Computed values

Formula	Symmetry	Case	Method	Remark	Result	experiment
HgAg2	P63/mmc	-	PET-OMAD-S (machine-learned potential)	-	formation energy 0.0 eV per atom	-
Hf2LaKO6	Amm2	-	SevenNet-0+D3(BJ) (machine-learned potential)	-	formation energy -3.4 eV per atom	-
PbK4I6	Pbam	+2% axial strain in the [001] direction	DFT (PBEsol)	-	longest distance from Pb to its first shell of neighbours 3.220 Å; mean transverse strain -0.489 %	-
Mg2Zn2SSe3	P3m1	-0.5% biaxial strain in the (0001) plane	PET-MAD-S 1.6 (machine-learned potential)	-	volume 23 Å³ per atom	-
Sn2PbBaO6	P4/mmm	[110] axis strained by -3%, remaining dimensions unchanged	SevenNet-l3i5 (machine-learned potential)	-	energy relative to the unstrained cell 10.79 meV/atom; uniaxial stress, positive in tension -8.246 GPa	-
BaSrBi	Imm2	-	DFT (LDA)	doubtful: it includes the strain energy of another functional's geometry	formation energy -0.9 eV per atom	-
TiLa2MgO6	P21/c	-1.6% axial strain in the [100] direction	DFT (PBEsol)	-	lattice constant a 5.436 Å; lattice constant b 5.605 Å; lattice constant c 9.551 Å; density 6.183 g/cm³; mean distance to the nearest neighbour 2.048 Å; shortest distance from La to its first shell of neighbours 2.373 Å	TiLa2MgO6 (P21/c): a = 5.564 Å (powder XRD, on the paper's own axes)
Ag5NiSn2	Pmm2	+4.5% shear strain between [001] and [010]	DFT (r2SCAN)	-	density of states within about 0.2 eV of the Fermi level 0.342 states/eV per atom; energy relative to the unstrained cell 1.634 meV/atom; shear stress 0.692 GPa	-
LaSbIn2O6	P-3m1	-	DFT (PBE)	-	theoretical band gap 0.9 eV	-
Ni7Eu2GdB2	P63/mmc	-	PBE+U	-	largest spin moment on one atom 6.940 μB	-
NiPdGe2	Pmn21	+1% axial strain in the [001] direction	DFT (PBE)	-	theoretical band gap 0.0 eV	-
double perovskite MoNiBa2O6	Fm-3m	-	DFT (PBE)	not the ground state	largest spin moment on one atom 1.581 μB	ordered moment = 2.04 μB (for Ni, neutron powder diffraction)
InMg6LiO8	P4/mmm	-	PBEsol+U	-	theoretical smallest direct gap 2.498 eV	-
BaNCTeCl	P21/m	-	mBJ	-	theoretical smallest direct gap 3.339 eV	-
2H-carborundum	P63mc	(10-10) plane strained biaxially by +0.75%	CHGNet 0.3.0 (machine-learned potential)	-	energy relative to the unstrained cell 0.914 meV/atom; mean in-plane stress, positive in tension 1.925 GPa	-
AlB4N3As2	Cm	-	r²SCAN+D3(BJ)	-	lattice constant a 7.973 Å; lattice constant b 6.997 Å; lattice constant c 5.021 Å; density 3.267 g/cm³; mean distance to the nearest neighbour 1.589 Å; β of the conventional cell 108.0 °	-